DFT results

Calculations on HRhS₂ (Pmn2₁, No. 31) with evGW0@r²SCAN yield a calculated E_gap of 1.34 eV.
With DFT (PBEsol), we obtain for CdGa₂SnO₆ (C2/c, No. 15) an enthalpy of formation of -1.65 eV/atom.
With optB88-vdW, we obtain for the neutral indium vacancy (next to 6 In, 1 Ni and 7 Rh) in Rh₅NiIn₆ (P2/m, No. 10) (vs. pure elements, 24 atoms/cell) (remark: doubtful: it includes the strain energy of another functional's geometry) a ΔEf of 1.43 eV.
With hybrid DFT (HSE06), we obtain for RuRh₂Pt₆ (100) (C2/m, No. 12) (film 8.2 angstroms in thickness) an electronic density of states near the Fermi level (within about 0.2 eV) of 1.111 states/eV per atom.
With DFT (r2SCAN), we obtain for neutral hydrogen in an interstitial position in Na₂CaSnBr₆ (R3, No. 146) (30-atom supercell) a net μ_spin per cell of 1 μ_B and a largest single-site spin moment (m_max) of 0.277 μ_B.
Calculations on the neutral zinc vacancy (site 2 of 3) in MgHgZn₃Te₅ (Cm, No. 8) (30-atom supercell) with vdW-DF-cx (remark: doubtful) yield a calculated largest eigenvalue gap in the neighborhood of the Fermi level of 0.700 eV.
With r²SCAN+D4, we obtain for MgCdSSe (010) (Cm, No. 8) (film 4.2 angstroms in thickness) a calculated direct gap Eg,dir of 3.167 eV.
Calculations on the neutral zinc vacancy in Ca₂LaZn₂Ga₂ (R-3m, No. 166) (28-atom supercell) with r²SCAN+SOC yield an electronic density of states near the Fermi level (within about 0.4 eV) of 0.560 states/eV per atom.
With DFT (r2SCAN), we obtain for a calcium substitutional on scandium in K₂ScRuO₆ (Fm-3m, No. 225) (substituted fraction x = 1/4) an energy of substitution of 3.48 eV.
Calculations on a neutral B interstitial in ZrTa2C3 (Immm) (30-atom cell, from the pure elements) with DFT (PBEsol) yield a ΔEf of 3.03 eV.
With MACE-MPA-0 (machine-learned potential), we obtain for Ta₃NbNi₄ (I4mm, No. 107) an enthalpy of formation of -0.21 eV/atom.
Calculations on AuZnPd2In2 (Cm) with AM05 yield an electronic density of states near the Fermi level (within about 0.4 eV) of 0.265 states/eV per atom.
With hybrid DFT (HSE06), we obtain for neutral interstitial oxygen in Ac₂MnO₂Se₂ (P-1, No. 2) (vs. pure elements, 28 atoms/cell) a ΔEf of -0.85 eV.
With DFT (PBEsol), we obtain for a neutral Si-on-Mn antisite (next to 10 Mn and 2 Si) in Mn5Si (P-62m) (36-atom cell) an electronic density of states near the Fermi level (within about 0.4 eV) of 1.063 states/eV per atom.
Calculations on a hafnium substitutional on scandium (site 1 of 2) in ScInGaN₃ (Cm, No. 8) (substituted fraction x = 1/6) with DFT (r2SCAN) yield a cell length a of 12.32 Å, a unit-cell edge length b of 3.424 Å, a length of lattice vector c of 8.099 Å, a ⟨dNN⟩ (dopant site, 4-fold coordination) of 2.058 Å and a lattice volume change on a per-atom basis of 0.974 %.
With DFT (PBEsol), we obtain for alpha-nickel molybdate a largest single-site spin moment (m_max) of 1.516 μ_B. When NiMoO4 (C2/m) is measured, the ordered moment is 1.62 μB (for Ni, 1.5 K, neutron powder diffraction).
With HISS, we obtain for a (100)-oriented slab of SrInAlTe₄ (ca. 12 Å thick, in the ordered crystal's own setting) a calculated direct gap Eg,dir of 2.294 eV.
Calculations on the (100) surface of Ag3Sn (I4/mmm) (6.3 Å film) with r²SCAN+D3(BJ)-ATM yield a calculated E_gap of 0.00 eV. Experiment gives bulk Ag3Sn (Pmmn) a band gap of 0 eV (a metal, no gap).
With DFT (PBEsol), we obtain for Li substituting for Ag in SrPtAgGa2 (Cmme) (1 in 6) an electronic density of states near the Fermi level (within about 0.4 eV) of 0.533 states/eV per atom.
With PET-MAD-S 1.6 (machine-learned potential), we obtain for the neutral niobium vacancy (site 1 of 2) in TiNb₂WAl₁₂ (Cmm2, No. 35) (vs. pure elements, 48 atoms/cell) a ΔEf of 2.75 eV.
With DFT (PBEsol), we obtain for B20 PtAl an electronic density of states near the Fermi level (within about 0.4 eV) of 0.239 states/eV per atom.
With SevenNet-l3i5 (machine-learned potential), we obtain for Sn substituting for Cd in zinc-blende CdTe (F-43m) (1 in 16) an energy of substitution of 0.89 eV.
Calculations on the (11-20) surface of Au4In2Sb (R-3m) (9.0 Å film) with HSE12 yield a work function φ of 4.17 eV.
With hybrid DFT (HSE06), we obtain for Ta₂Nb₇ (010) (C2/m, No. 12) (film 9.3 angstroms in thickness) (remark: doubtful) an electronic density of states near the Fermi level (within about 0.2 eV) of 1.121 states/eV per atom.